| Crystal | Symmetry | Case | Method | Remark | Result | expt. |
|---|---|---|---|---|---|---|
| Ga5PAs2Sb2 | Imm2 | - | DFT-r2SCAN | - | hole effective mass (harmonic mean over directions) 0.095 mₑ | - |
| B2CSe | I-42d, no. 122 | - | GLLB-SC | - | calculated electronic band gap 1.46 eV | - |
| NbRhSi | F-43m | - | DFT-HSE06 | - | calculated electronic band gap 1.17 eV | - |
| ZnPt3VNb | I4/mmm, no. 139 | - | SevenNet-0 (machine-learned potential) | - | bulk modulus B 203 GPa | - |
| Nb4Ta | P-1, no. 2 | - | DFT-r2SCAN | - | average volume per atom 18.1 A^3/atom | - |
| AuMoZr2 | Fm-3m, no. 225 | +1% biaxial strain in the (001) plane | PBEsol+DMFT | - | largest long-lived d-shell local moment in the paramagnetic state 0.100 μ_B; max. instantaneous d moment 1.694 μ_B; quasi-particle mass in units of the bare band mass 1.032 | - |
| TiNbAl | P63/mmc | - | PET-MAD-S 1.6 (machine-learned potential) | - | G_H 77.81 GPa; Young's modulus (Voigt–Reuss–Hill average) 195.5 GPa; elastic stiffness coefficient c11 250.3 GPa; elastic stiffness coefficient c12 98.21 GPa; elastic stiffness coefficient c13 52.81 GPa; elastic stiffness coefficient c33 295.0 GPa | - |
| FeAgSe2 | I-42d, no. 122 | on the lattice of AgFeS2 | DFT-PBEsol | - | DOS within ~0.2 eV of E_F 0.483 states/eV per atom; largest local magnetic moment (spin contribution) 2.335 μ_B | - |
| SnTi2S6 | P-3m1, no. 164 | - | r2SCAN+rVV10 | - | ρ 3.635 g/cm³; mean NN distance 2.472 Å; lattice parameter along the a axis 3.505 Å; c 17.47 Å; average nearest-neighbor distance at the 6-coordinate Ti site 2.442 Å | - |
| GaScN2 | R-3m, no. 166 | +1.6% uniaxial strain along [11-20] | DFT-HSE06 | - | calculated electronic band gap 2.61 eV | - |
| NiPdGeSi | Pmc21, no. 26 | - | DFT-HSE06 | - | calculated electronic band gap 0.00 eV | - |
| Ca3PF3 | P21/m | - | SevenNet-0 (machine-learned potential) | - | average volume per atom 21.3 A^3/atom | - |
| chalcopyrite GaAlAs2 | I-42d | - | r2SCAN+D3(BJ) | doubtful: it includes the strain energy of another functional's geometry | energy difference ΔE with respect to the R3m phase 0.29 meV/atom | - |
| V2PtS4Se2 | C2/m, no. 12 | - | rVV10 | - | DOS within ~0.2 eV of E_F 0.237 states/eV per atom; G_H 21.38 GPa; Young's modulus (Voigt–Reuss–Hill average) 55.47 GPa; Poisson's ratio (Voigt–Reuss–Hill average) 0.298 | - |
| Ba2SrTi3O9 | P3m1 | - | AM05 | - | calculated electronic band gap 2.18 eV | - |
| BaMg2O3 | Immm | - | optB86b-vdW | - | average volume per atom 13.2 A^3/atom | - |
| Hf3TiCN3 | I4mm | - | DFT-PBEsol | - | lowest ω_opt(Γ) (< 0 if imaginary) 135.6 cm⁻¹; basal-plane ρ_e-ph at 300 K 14.78 micro-ohm cm; 300 K lattice-scattering resistivity along c 32.59 micro-ohm cm; λ_e-ph 0.523; electronic MFP λ_e (T = 300 K) 6.144 nm | - |
| InAgTi2 | P4/mmm, no. 123 | - | SevenNet-l3i5 (machine-learned potential) | - | lowest ω_opt(Γ) (< 0 if imaginary) 82.06 cm⁻¹ | - |
| ZB GaAs | - | +3.6% uniaxial strain along [111] | DFT-HSE06 | - | average volume per atom 23.4 A^3/atom | unstrained GaAs (F-43m): volume 22.59 Å³/atom (diffraction) |
| Cd2RbCsAs2 | P-3m1, no. 164 | on the lattice of CsKCd2As2 | DFT-HSE06 | - | calculated electronic band gap 0.55 eV | - |
| GaIn3Co2Fe | C2/m, no. 12 | - | SevenNet-l3i5 (machine-learned potential) | - | speed of sound (shear waves, polycrystal) 2.074 km s⁻¹; θ_D^el 271.7 K | - |
| AlB2-type CaSi2 | - | - | DFT-PBEsol | without LO-TO splitting | maximum zone-center phonon frequency (no LO-TO splitting) 432 cm⁻¹ | CaSi2 (layered Zintl phase, R-3m): highest zone-centre phonon 415 cm⁻¹ (powder, Raman spectroscopy) |
| AlPtRhMg | F-43m, no. 216 | - | DFT-PBEsol | - | calculated electronic band gap 0.00 eV | - |
| OsTlCl6 | R-3m | - | DFT-r2SCAN | - | hole effective mass (harmonic mean over directions) 1.354 mₑ; largest local magnetic moment (spin contribution) 1.754 μ_B | - |
| W5MoN6 | P3m1 | - | PET-OMat-S (machine-learned potential) | - | G_H 81.61 GPa; Young's modulus (Voigt–Reuss–Hill average) 223.9 GPa; elastic stiffness coefficient c11 376.2 GPa; elastic stiffness coefficient c12 232.9 GPa; elastic stiffness coefficient c13 194.2 GPa; elastic stiffness coefficient c33 690.8 GPa | - |
| Ba3As2Bi | P-62m, no. 189 | - | r2SCAN+D3(BJ) | - | hole effective mass (harmonic mean over directions) 0.679 mₑ | - |
| FrCsPb2F6 | Fm-3m | -2.4% biaxial strain in the (111) plane, other dimensions held | DFT-HSE06 | - | mean NN distance 2.593 Å; d_min(Pb–first shell) 2.400 Å; d_max from Pb to its first coordination shell 2.400 Å | - |
| Ga2SeTe2 | Imm2, no. 44 | +3% biaxial strain in the (001) plane | DFT-r2SCAN | - | lattice parameter along the a axis 4.271 Å; lattice parameter b 12.58 Å; c 5.812 Å; ρ 5.035 g/cm³; mean NN distance 2.487 Å; d_min(Te–first shell) 2.665 Å | - |
| Zn4Hg4Se3S5 | P1, no. 1 | - | DFT (LDA) | - | formation energy -0.54 eV/atom | - |
| Pt4CrV | Pmmm, no. 47 | +3% uniaxial strain along [010] | DFT-PBEsol | without LO-TO splitting | maximum zone-center phonon frequency (no LO-TO splitting) 237 cm⁻¹ | - |
| Sn4Ga2Co2SrBa | Amm2, no. 38 | on the lattice of BaSrPt2Ga2Sn4 | r2SCAN+rVV10 | - | calculated electronic band gap 0.00 eV | - |
| GaInAg2SSe3 | P1, no. 1 | - | HISS | - | average electron effective mass 0.15 mₑ | - |